First-principles data

formula	symmetry	case	functional	remark	result	experiment
hexagonal LiMgPt4	P-6, hexagonal	-	GGA-PBEsol	-	ΔEf -0.49 eV atom⁻¹	-
monoclinic In2ScAlN4	Pm, monoclinic	-	GGA-PBE	-	direction-averaged hole mass mh (harmonic mean) 0.465 m_e	-
tetragonal CaCu2O2	I4_1/amd, tetragonal	+1.6% [110] uniaxial strain, lateral dimensions fixed	r²SCAN	-	strain energy per atom 0.825 meV atom⁻¹; uniaxial normal stress (compression negative) 1.623 GPa	-
2H β-GaSe	-	at a pressure of 0.5 GPa	HSE06@PBE	-	calculated VBM–CBM gap 1.60 eV	GaSe (P63/mmc) at ambient pressure: band gap = 2.0 eV
tetragonal BaCaZr2O6	I-42m, tetragonal	in the SrCaZr2O6 lattice	HSE06@PBE	-	calculated VBM–CBM gap 5.67 eV	-
beta-Li3N	P63/mmc	+1.5% biaxial strain in the (10-10) plane	GGA-PBE	-	average electronic part of the relative permittivity 5.383; orientationally averaged refractive index in the long-wavelength limit 2.320	unstrained Li3N (P6/mmm): refractive index = 2.12 (at 589 nm)
tetragonal VTi2MoSi8	P4/mmm, tetragonal	-	LDA	-	mean atomic volume 13.2 Å^3/atom	-
monoclinic SrMnCu9P4	C2/m, monoclinic	-	GGA-PBE	-	mean atomic volume 14.4 Å^3/atom	-
hexagonal Sr2Co5Cd5	P-6m2, hexagonal	-	GGA-PBE	doubtful	near-Fermi-level density of states (DOS, window half-width ≈ 0.4 eV) 0.995 states/eV per atom	-
Al4AsSb3	I-42m	-	GGA-PBEsol	-	mean atomic volume 27.6 Å^3/atom	-
cubic NaSrIn3P4	P-43m, cubic	-	MACE-MPA-0 (machine-learned potential)	without LO-TO splitting	highest Γ-point phonon frequency 351 1/cm	-
rhombohedral Ga3Al4As7	R3m, rhombohedral	R3m chemical order, 29% hetero-pairs	PET-OMAD-S+D3(BJ) (machine-learned potential)	-	arithmetic mean of the Voigt and Reuss shear moduli 36.84 GPa; VRH Young's modulus 94.21 GPa; C11 128.7 GPa; C12 46.76 GPa; C13 37.69 GPa; C33 136.9 GPa	-
Ga3TeS2	-	2D form, in-plane uniaxial ε = +1.5%, ⊥ shortest lattice translation	GGA-PBE	-	unit cell dimension a 3.806 Å; lattice parameter b 19.96 Å; mean distance to the closest neighbouring atom 2.435 Å; distance between the outermost atomic planes 5.337 Å; shortest S nearest-neighbour distance 2.380 Å; largest S–ligand distance in the first coordination shell 2.412 Å	-
rhombohedral InBPSb	R3m, rhombohedral	-	optB88-vdW	-	polycrystalline transverse sound velocity 2.897 km s⁻¹; Debye temperature from elastic constants 337.4 K	-
cubic pyrochlore Cd2Re2O7	-	-	GGA-PBEsol	-	ΔEf -1.37 eV atom⁻¹	-
orthorhombic TaNb2N3	Immm, orthorhombic	-	PET-MAD-S 1.6 (machine-learned potential)	-	mean atomic volume 10.9 Å^3/atom	-